Calculated properties

According to MACE-MPA-0 (machine-learned potential), ZnSnSSe (space group P2/m, monoclinic) has a volume of 22 Å³/atom. At the DFT-PBEsol level, MgZrTe2 (space group P63/mmc) (at 1 GPa) shows a volume of 24 Å³/atom. At the MACE-MPA-0 (machine-learned potential) level, PtMgO3 (space group P6_322, hexagonal) shows a volume of 12 Å³/atom. According to DFT (LDA), In2Cu9Ge (space group P4/mmm, tetragonal) (+2% biaxial strain parallel to (110)) has a volume of 13 Å³/atom. According to MACE-MPA-0 (machine-learned potential), TiHf2Zr3Ge2P (space group Amm2, orthorhombic) (Amm2 configuration, 67% heteroatomic pairs) has a volume of 18 Å³/atom. At the HSE06+D3 level, AsOF (space group Cc, monoclinic) shows a volume of 17 Å³/atom. At the DFT-PBEsol level, GaAl2B2P4N (space group Imm2) shows a volume of 15 Å³/atom. According to HSE06+D3(BJ), C2H6Br5SeTa (space group Cmc21) (+0.8% biaxial strain in the (100) plane) has a volume of 19 Å³/atom. At the rev-vdW-DF2 level, Ta2Te3 (space group C2/m, monoclinic) (uniaxial strain ε = -1% along [010]) shows a volume of 26 Å³/atom. Experiment gives unstrained Ta2Te3 (C2/m) a volume of 25.83 Å³/atom (diffraction). At the PET-OMat-S (machine-learned potential) level, FeCoY2CSi2 (space group Cm, monoclinic) shows a volume of 15 Å³/atom. According to DFT (r2SCAN), Ba2SiGeTe6 (space group P-1, triclinic) (P-1 configuration, 100% heteroatomic pairs) has a volume of 38 Å³/atom. According to PET-OMat-S (machine-learned potential), TiPdNiAl (space group P-6m2) (-1% biaxial strain in the (10-10) plane) has a volume of 15 Å³/atom. At the r2SCAN+D3(BJ) level, P8SeS5 (space group C2/m) shows a volume of 19 Å³/atom. According to SevenNet-0 (machine-learned potential), PtNi4Pd4 (space group I4/mmm, tetragonal) has a volume of 14 Å³/atom. At the HISS level, Pd3MnZr4 (space group P4/mmm, tetragonal) shows a volume of 18 Å³/atom. At the DFT-PBEsol level, Sn4Pt (space group Ccce, orthorhombic) (uniaxial strain ε = +0.5% along [100]) shows a volume of 23 Å³/atom. When unstrained Sn4Pt (Ccce) is measured, the volume is 23.39 Å³/atom (diffraction). According to rev-vdW-DF2, Bi2Se (space group P-3m1) has a volume of 32 Å³/atom. At the AM05 level, Cu3Rh2 (space group R-3m, rhombohedral) shows a volume of 12 Å³/atom. At the SevenNet-l3i5 (machine-learned potential) level, CsBH2F2 (space group Imm2, orthorhombic) shows a volume of 18 Å³/atom. At the hybrid DFT (HSE06) level, MoPd8 (space group I4/mmm) shows a volume of 15 Å³/atom. According to DFT-PBEsol, IrLaSbO6 (space group P-31c, trigonal) has a volume of 14 Å³/atom. At the PET-MAD-S 1.6 (machine-learned potential) level, Au2Nb (space group P6/mmm, hexagonal) shows a volume of 17 Å³/atom. When it is measured, the volume is 16.69 Å³/atom (diffraction). According to r2SCAN+D3(BJ), C14H4S12 (space group P2_1, monoclinic) (uniaxial strain ε = -1.6% along [100]) (remark: doubtful: the cell isn't fully relaxed) has a volume of 16 Å³/atom. Experimentally, unstrained C14H4S12 (P21) has a volume of 16.21 Å³/atom (210 K, diffraction). According to hybrid DFT (HSE06), TaNb11 (space group Cmmm, orthorhombic) has a volume of 18 Å³/atom.